formula  space group  system  functional  remark  result  experimental value
hafnon (hafnium(IV) silicate)  -  +1.5% axial strain in the [001] direction  r²SCAN  -  strain-induced change in total energy 2.945 meV/atom; stress along the uniaxial loading direction (positive for tension) 5.760 GPa  -
Al5GaPAs5  P3m1, trigonal  -  GFN1-xTB (tight binding)  -  polycrystalline shear modulus in the Voigt-Reuss-Hill approximation 30.05 GPa; VRH Young's modulus 78.30 GPa; second-order elastic constant C11 110.2 GPa; second-order elastic constant C12 51.13 GPa; second-order elastic constant C13 34.92 GPa; second-order elastic constant C33 133.0 GPa  -
Hf2ZrVN4  Pmm2  -  PET-MAD-S 1.6 (machine-learned potential)  -  polycrystalline shear modulus in the Voigt-Reuss-Hill approximation 171.2 GPa; VRH Young's modulus 418.1 GPa; polycrystalline Poisson's ratio ν (Hill average) 0.221; vL (polycrystal) 6.748 km/s; shear sound speed (polycrystalline) 4.039 km/s; Debye characteristic temperature from elastic data 598.7 K  -
MoZn3N4  Pmn21, orthorhombic  under biaxial strain of -3% in the (001) plane  r²SCAN+SOC  -  strain-induced change in total energy 20.64 meV/atom; average in-plane stress (tensile positive) -9.353 GPa  -
o-hafnium(IV) oxide  Pca21, orthorhombic  -3% axial strain in the [010] direction  DD-RSH-CAM  -  computed direct band gap 7.154 eV  unstrained HfO2 (monoclinic, P21/c): smallest direct gap = 5.61 eV (powder, 300 K, diffuse reflectance)
Al2WNbTi2  I4mm, tetragonal  -  r²SCAN  -  V/N 16.3 Å^3/atom  -
Ag2Ti2C  R-3m, rhombohedral  -  BLYP  doubtful: it includes the strain energy of another functional's geometry  heat of formation -0.44 eV per atom  -
TiV5C3  R3  -  HSE06  -  computed energy band gap 0.00 eV  -
MgZnHfTiN4  P2/m  -1.2% biaxial strain in the (001) plane  PBEsol  -  strain-induced change in total energy 4.405 meV/atom; average in-plane stress (tensile positive) -5.785 GPa  -
Al3PdIr2Ti3  P-62m, hexagonal  -  PBEsol  -  min. optical phonon freq. at Γ (imag. as negative) 92.93 cm-1  -
ZnAuZr2  P4/mmm, tetragonal  -  HSE06  -  mean density of states in a window of roughly ±0.2 eV centred on EF 0.752 states/eV per atom; Fermi velocity averaged over the Fermi surface 4.107 10⁵ m/s  -
Sn2CdPbSe4  P2/m, monoclinic  -1.5% axial strain in the [100] direction  HISS  -  computed energy band gap 0.00 eV  -
HfNi2Ge2  I4/mmm, tetragonal  -  PBEsol  without LO-TO splitting  highest Γ-point phonon frequency 313 cm-1  -
Fe4TiSc  F-43m, cubic  -  PBEsol+SOC  doubtful  net magnetic moment μ 1.00 Bohr magnetons per atom  -
Cd4Hg2S4TeSe  P1  +4.5% biaxial strain in the (001) plane  LDA  -  strain-induced change in total energy 28.40 meV/atom; average in-plane stress (tensile positive) 3.809 GPa  -
Hf5Zr3O4  Cm  -  N12  -  computed energy band gap 0.00 eV  -
InAlGa2TeSe3  Cm  -  rVV10  doubtful: the gap is so narrow that the bands may be inverted  CBM effective mass 0.08 m_0  -
HfSSe  P3m1  -  rVV10  without LO-TO splitting  highest Γ-point phonon frequency 308 cm-1  -
Ag2HgSnSTe3  Cm  at 2 GPa  HSE06  -  V/N 30.0 Å^3/atom  -
Pt3S5O  R3  -  r²SCAN+D3(BJ)  -  heat of formation -0.50 eV per atom  -
TaNbMo8  Cmmm  +2% biaxial strain in the (001) plane, other dimensions held  r²SCAN+SOC  -  computed energy band gap 0.00 eV  -
PbSn3Te4  Pm-3m, cubic  -  PBEsol  -  crystal density 7.052 g/cm^3; ⟨dNN⟩ 3.162 Å; cell length a 6.323 Å; mean interatomic distance between lead and its 6 nearest neighbouring atoms 3.162 Å; mean interatomic distance between tin and its 6 nearest neighbouring atoms 3.162 Å  -
Co5NiTi  P4/mmm, tetragonal  -  BEEF-vdW  -  mean density of states in a window of roughly ±0.2 eV centred on EF 1.314 states/eV per atom; spin polarization ratio near the Fermi energy -71.29 %; maximum site-projected spin moment 1.630 μ_B  -
ZnLiCsF6  P312, trigonal  -  PBEsol  without LO-TO splitting  highest Γ-point phonon frequency 458 cm-1  -